Calculated properties

Q: What does SevenNet-0 (machine-learned potential) give for FeIrMn₂ (Fm3̄m, #225) (remark: without LO-TO splitting)?
A: The highest-frequency Γ mode without LO–TO splitting is 206 cm-1.

Q: What does PET-MAD-S 1.6 (machine-learned potential) give for TiSi (Cmmm) (+1.6% uniaxial strain along [001]) (remark: without LO-TO splitting)?
A: The highest-frequency Γ mode without LO–TO splitting is 351 cm-1.

Q: What does SevenNet-l3i5 (machine-learned potential) give for Ta₆AuAg (Pm3̄, #200) (remark: without LO-TO splitting)?
A: The highest-frequency Γ mode without LO–TO splitting is 192 cm-1.

Q: What does LDA give for MgO₂ (Pa3̄, #205) (+1% biaxial strain in the (110) plane) (remark: without LO-TO splitting)?
A: The highest-frequency Γ mode without LO–TO splitting is 922 cm-1.

Task: estimate the PET-OMat-S (machine-learned potential) result for Mo7Ag (C2/m) (remark: without LO-TO splitting).
Answer: highest-frequency Γ mode without LO–TO splitting 270 cm-1

Task: estimate the PET-MAD-S 1.6 (machine-learned potential) result for MoGa₂ (P6₃/mmc, #194) (remark: without LO-TO splitting).
Answer: highest-frequency Γ mode without LO–TO splitting 366 cm-1

Task: estimate the PET-MAD-S 1.6 (machine-learned potential) result for HfTi₂N₃ (P3̄m1, #164) (remark: without LO-TO splitting).
Answer: highest-frequency Γ mode without LO–TO splitting 557 cm-1

Task: estimate the PBE result for Ga₂AlP₃ (I4̄m2, #119) (remark: without LO-TO splitting).
Answer: highest-frequency Γ mode without LO–TO splitting 435 cm-1

Task: estimate the PBEsol result for IrCuAl (F4̄3m, #216) (remark: without LO-TO splitting).
Answer: highest-frequency Γ mode without LO–TO splitting 281 cm-1

Task: estimate the PBE+D3(BJ) result for InTe (R3m, #160) (on the lattice of InSe) (remark: without LO-TO splitting).
Answer: highest-frequency Γ mode without LO–TO splitting 235 cm-1

Q: What does PET-OMat-S (machine-learned potential) give for TiO2 (Pnma) (+1.5% shear strain between [100] and [001]) (remark: without LO-TO splitting)?
A: The highest-frequency Γ mode without LO–TO splitting is 977 cm-1.
Measurements on unstrained TiO2 (rutile, P42/mnm) find a highest zone-centre phonon of 826 cm⁻¹ (Raman-active B2g mode).

Task: estimate the PET-OMat-S (machine-learned potential) result for In₂ScAlN₄ (R3m, #160) (remark: without LO-TO splitting).
Answer: highest-frequency Γ mode without LO–TO splitting 629 cm-1

Task: estimate the PET-OMat-S (machine-learned potential) result for FeCoPdNi (Pmmm, #47) (remark: without LO-TO splitting).
Answer: highest-frequency Γ mode without LO–TO splitting 255 cm-1

Task: estimate the SevenNet-0+D3(BJ) (machine-learned potential) result for 1T-SnSe₂ (+1.5% biaxial strain in the (0001) plane) (remark: without LO-TO splitting).
Answer: highest-frequency Γ mode without LO–TO splitting 190 cm-1

Task: estimate the SevenNet-0+D3(BJ) (machine-learned potential) result for a sheet of CdCl2 (remark: without LO-TO splitting).
Answer: highest-frequency Γ mode without LO–TO splitting 202 cm-1

Task: estimate the MACE-MPA-0 (machine-learned potential) result for CuPt-ordered In₂PAs (remark: without LO-TO splitting).
Answer: highest-frequency Γ mode without LO–TO splitting 290 cm-1

Q: What does PET-OMat-S (machine-learned potential) give for TaCrMo₂P₄ (Pmm2, #25) (remark: without LO-TO splitting)?
A: The highest-frequency Γ mode without LO–TO splitting is 421 cm-1.

Q: What does MACE-MPA-0 (machine-learned potential) give for MgGa₂N₂ (R3̄m, #166) (remark: without LO-TO splitting)?
A: The highest-frequency Γ mode without LO–TO splitting is 467 cm-1.

Task: estimate the vdW-DF result for Sn₃PtS₈ (R3̄m, #166) (remark: without LO-TO splitting).
Answer: highest-frequency Γ mode without LO–TO splitting 308 cm-1

Task: estimate the PBEsol result for rutile SnO2 (P42/mnm) (-1% biaxial strain in the (001) plane) (remark: without LO-TO splitting).
Answer: highest-frequency Γ mode without LO–TO splitting 754 cm-1
In the lab, unstrained SnO2 (rutile, P42/mnm) shows a highest zone-centre phonon of 779.2 cm⁻¹ (powder, Raman).

Task: estimate the r2SCAN result for LiPdAl2 (Fm-3m) (remark: without LO-TO splitting).
Answer: highest-frequency Γ mode without LO–TO splitting 442 cm-1

Q: What does LDA give for Ga₂TeSe (R3m, #160) (-2% biaxial strain in the (0001) plane) (remark: without LO-TO splitting)?
A: The highest-frequency Γ mode without LO–TO splitting is 309 cm-1.

Q: What does PET-OMat-S (machine-learned potential) give for rhombohedral Sb (R-3m) (remark: without LO-TO splitting)?
A: The highest-frequency Γ mode without LO–TO splitting is 149 cm-1.
Experimentally, it has a highest zone-centre phonon of 150.8 cm⁻¹ (single crystal, 290 K, femtosecond pump-probe reflectivity).

Q: What does PBEsol give for HfGe₅N₈ (I4̄, #82) (remark: without LO-TO splitting)?
A: The highest-frequency Γ mode without LO–TO splitting is 865 cm-1.